{"formula": "anti-La2O3-type trimagnesium dinitride", "xc": "HSE12s", "threshold energy for strong absorption (10 per micrometer) [eV]": 4.036, "spectral reflectance at 589 nm [%]": 14.18, "refractive index at 589 nm": 2.208, "extinction coefficient κ (λ = 589 nm)": 0.000, "refractive index at 193 nm": 2.353, "extinction coefficient κ (λ = 193 nm)": 1.122, "observed": "Mg3N2 (Ia-3): refractive index = 2.3 (film, at 886 nm, spectroscopic ellipsometry)"}
{"formula": "NbTlF8", "sg": "Amm2, orthorhombic", "xc": "SCAN", "threshold energy for strong absorption (10 per micrometer) [eV]": 4.409, "spectral reflectance at 589 nm [%]": 7.775, "refractive index at 589 nm": 1.773, "extinction coefficient κ (λ = 589 nm)": 0.000, "refractive index at 193 nm": 1.935, "extinction coefficient κ (λ = 193 nm)": 0.606}